At the LDA level, MgZn2S3 in Pmn21 shows a calculated maximum bandgap in the neighbourhood of the Fermi energy of 2.411 eV and a calculated highest occupied to lowest unoccupied eigenvalue gap of 2.411 eV. At the HSE06 level, gallium-site beryllium (site 4 of 7) in Ga7P3As4 in Imm2 (site fraction 1/14) shows a calculated maximum bandgap in the neighbourhood of the Fermi energy of 1.836 eV and a calculated highest occupied to lowest unoccupied eigenvalue gap of 0.000 eV. At the PBEsol level, antimony-site germanium in Rb2SbF5 in Cmcm (site fraction 1/4) (remark: doubtful) shows a calculated maximum bandgap in the neighbourhood of the Fermi energy of 2.290 eV. At the TM level, sulfur-site bismuth in orthorhombic AgCNS (site fraction 1/8) shows a calculated maximum bandgap in the neighbourhood of the Fermi energy of 1.420 eV and a calculated highest occupied to lowest unoccupied eigenvalue gap of 0.000 eV. In the lab, AgCNS (C2/c) shows a band gap of 3.4 eV (powder, nanostructure, diffuse reflectance). According to HSE06, iodine-site sulfur (site 2 of 2) in InSnI3 in Cmcm (site fraction 1/18) has a calculated maximum bandgap in the neighbourhood of the Fermi energy of 0.863 eV, a calculated highest occupied to lowest unoccupied eigenvalue gap of 0.863 eV, a total spin magnetic moment of the cell of 1 Bohr magnetons and a highest spin magnetic moment among all atomic sites of 0.270 Bohr magnetons. At the HSE06 level, copper-site manganese in CuIn3As2Te2 in P-4m2 (site fraction 1/4) (remark: doubtful: the moment doesn't fit the electron count, so bands are partly filled on this k-mesh) shows a calculated maximum bandgap in the neighbourhood of the Fermi energy of 0.383 eV, a calculated highest occupied to lowest unoccupied eigenvalue gap of 0.000 eV, a total spin magnetic moment of the cell of 4.75 Bohr magnetons and a highest spin magnetic moment among all atomic sites of 4.598 Bohr magnetons. According to DD-RSH-CAM, fluorine-site chlorine in Cs4HF3 in Pm-3m (site fraction 1/12) has a calculated maximum bandgap in the neighbourhood of the Fermi energy of 5.924 eV and a calculated highest occupied to lowest unoccupied eigenvalue gap of 5.924 eV. According to HSE06, nickel-site cadmium in Ni2SiO4 spinel (site fraction 1/8) has a calculated maximum bandgap in the neighbourhood of the Fermi energy of 4.515 eV, a calculated highest occupied to lowest unoccupied eigenvalue gap of 4.515 eV, a total spin magnetic moment of the cell of 14 Bohr magnetons and a highest spin magnetic moment among all atomic sites of 1.750 Bohr magnetons. At the r²SCANh level, La3CrAlS7 in P63 shows a calculated maximum bandgap in the neighbourhood of the Fermi energy of 1.178 eV, a calculated highest occupied to lowest unoccupied eigenvalue gap of 0.434 eV and a highest spin magnetic moment among all atomic sites of 3.628 Bohr magnetons. At the BEEF-vdW level, Sb substituting for Se (site 3 of 4) in Cd5ZnS2Se4 in Cm (1 in 12) shows a calculated maximum bandgap in the neighbourhood of the Fermi energy of 0.349 eV and a calculated highest occupied to lowest unoccupied eigenvalue gap of 0.000 eV. At the HSE06 level, Ga3N2P in Cm shows a calculated maximum bandgap in the neighbourhood of the Fermi energy of 1.099 eV and a calculated highest occupied to lowest unoccupied eigenvalue gap of 1.099 eV. According to HSE06, Ca2PdH4 in I4/mmm has a calculated maximum bandgap in the neighbourhood of the Fermi energy of 0.624 eV and a calculated highest occupied to lowest unoccupied eigenvalue gap of 0.624 eV. According to HSE06+D3(BJ), Tl substituting for In (site 1 of 4) in In4Ga4Se7Te in P1 (1 in 8) has a calculated maximum bandgap in the neighbourhood of the Fermi energy of 0.572 eV and a calculated highest occupied to lowest unoccupied eigenvalue gap of 0.572 eV. According to HSE06, Al substituting for Ga in hexagonal InGaO3 in P63/mmc (25% Al) has a calculated maximum bandgap in the neighbourhood of the Fermi energy of 3.328 eV and a calculated highest occupied to lowest unoccupied eigenvalue gap of 3.328 eV. Experimentally, undoped InGaO3 (β-Ga2O3 type, C2/m) has a band gap of 3.3 eV (approximate). According to HISS, a neutral boron self-interstitial in VB2F8 in C2/m (supercell of 33 atoms) has a calculated maximum bandgap in the neighbourhood of the Fermi energy of 4.054 eV, a calculated highest occupied to lowest unoccupied eigenvalue gap of 4.054 eV, a total spin magnetic moment of the cell of 10 Bohr magnetons and a highest spin magnetic moment among all atomic sites of 2.549 Bohr magnetons. According to DD-PBE0, orthorhombic YInO3 has a calculated maximum bandgap in the neighbourhood of the Fermi energy of 4.917 eV and a calculated highest occupied to lowest unoccupied eigenvalue gap of 4.917 eV. Measurements on YInO3 (P63cm) find a band gap of 3.8 eV (powder, diffuse reflectance edge). According to DSH, B substituting for Ge in thortveitite-type Sc2Ge2O7 in C2/m (1 in 6) (remark: doubtful) has a calculated maximum bandgap in the neighbourhood of the Fermi energy of 4.302 eV. According to HSE06, a neutral iodine vacancy defect (5-fold site) in Li2MgI4 in Cmmm (supercell of 42 atoms) has a calculated maximum bandgap in the neighbourhood of the Fermi energy of 2.800 eV, a calculated highest occupied to lowest unoccupied eigenvalue gap of 1.223 eV, a total spin magnetic moment of the cell of 1 Bohr magnetons and a highest spin magnetic moment among all atomic sites of 0.088 Bohr magnetons. At the HSEsol level, Pb substituting for Y in YVO4 in Cmcm (1 in 6) shows a calculated maximum bandgap in the neighbourhood of the Fermi energy of 2.250 eV, a calculated highest occupied to lowest unoccupied eigenvalue gap of 1.011 eV, a total spin magnetic moment of the cell of 1 Bohr magnetons and a highest spin magnetic moment among all atomic sites of 0.224 Bohr magnetons. Experiment gives undoped YVO4 (I41/amd) an optical gap of 4.0 eV (absorption edge, approximate). At the PBEsol level, a neutral strontium vacancy defect in SrTe2 in Pnma (supercell of 24 atoms) shows a calculated maximum bandgap in the neighbourhood of the Fermi energy of 0.674 eV and a calculated highest occupied to lowest unoccupied eigenvalue gap of 0.000 eV. At the HSE06 level, a neutral Ga vacancy (site 2 of 2) in Ga3AlAs2Sb2 in C2 (32-atom cell) shows a calculated maximum bandgap in the neighbourhood of the Fermi energy of 0.769 eV and a calculated highest occupied to lowest unoccupied eigenvalue gap of 0.000 eV. According to DD-r²SCANH, gallium-site rhenium in β-GaS in P63/mmc (site fraction 1/16) (remark: doubtful: the moment doesn't fit the electron count, so bands are partly filled on this k-mesh) has a calculated maximum bandgap in the neighbourhood of the Fermi energy of 0.517 eV, a calculated highest occupied to lowest unoccupied eigenvalue gap of 0.000 eV, a total spin magnetic moment of the cell of 1.5 Bohr magnetons and a highest spin magnetic moment among all atomic sites of 1.187 Bohr magnetons. In the lab, undoped GaS (P63/mmc) shows a band gap of 2.5 eV. At the PBEsol level, Sb substituting for Ca (site 2 of 2) in Ca2ZrSnN4 in P2/m (1 in 8) shows a calculated maximum bandgap in the neighbourhood of the Fermi energy of 0.269 eV and a calculated highest occupied to lowest unoccupied eigenvalue gap of 0.000 eV. According to HSE06, Cl substituting for Se (next to 4 Zn) in HgZn3SSe3 in P1 (1 in 12) has a calculated maximum bandgap in the neighbourhood of the Fermi energy of 1.360 eV and a calculated highest occupied to lowest unoccupied eigenvalue gap of 0.000 eV. According to r²SCAN0, Sc2GaAlN4 in Cm has a calculated maximum bandgap in the neighbourhood of the Fermi energy of 4.382 eV and a calculated highest occupied to lowest unoccupied eigenvalue gap of 4.382 eV. At the r²SCAN+D4 level, a neutral S vacancy (site 3 of 4) in CsIn5S8 in C2/m (42-atom cell) shows a calculated maximum bandgap in the neighbourhood of the Fermi energy of 1.181 eV and a calculated highest occupied to lowest unoccupied eigenvalue gap of 1.181 eV. At the HSE06 level, W2S2SeTe in P3m1 (remark: doubtful) shows a calculated maximum bandgap in the neighbourhood of the Fermi energy of 0.354 eV. At the HISS level, Sb substituting for P in LaPS in Pnma (1 in 8) shows a calculated maximum bandgap in the neighbourhood of the Fermi energy of 0.830 eV and a calculated highest occupied to lowest unoccupied eigenvalue gap of 0.830 eV. According to HSEsol, sulfur-site oxygen (3-fold site) in K2SrZn2S4 in C2/m (site fraction 1/24) has a calculated maximum bandgap in the neighbourhood of the Fermi energy of 2.967 eV and a calculated highest occupied to lowest unoccupied eigenvalue gap of 2.967 eV. According to HSE06, a neutral Co vacancy in CoAsO4 in Pnc2 (48-atom cell) (remark: doubtful) has a calculated maximum bandgap in the neighbourhood of the Fermi energy of 1.982 eV. According to r²SCAN50, tellurium-site chlorine in wurtzite MgTe in P63mc (site fraction 1/18) (remark: doubtful: the k-mesh, or the interpolation on it, may be too coarse) has a calculated maximum bandgap in the neighbourhood of the Fermi energy of 3.241 eV, a total spin magnetic moment of the cell of 1 Bohr magnetons and a highest spin magnetic moment among all atomic sites of 0.026 Bohr magnetons. In the lab, undoped MgTe (β, wurtzite, P63mc) shows a band gap of 3.49 eV (direct). According to HSE06, neutral hydrogen in an interstitial position in La2WO6 in P21/c (supercell of 36 atoms) has a calculated maximum bandgap in the neighbourhood of the Fermi energy of 3.382 eV, a calculated highest occupied to lowest unoccupied eigenvalue gap of 1.407 eV, a total spin magnetic moment of the cell of 1 Bohr magnetons and a highest spin magnetic moment among all atomic sites of 0.451 Bohr magnetons.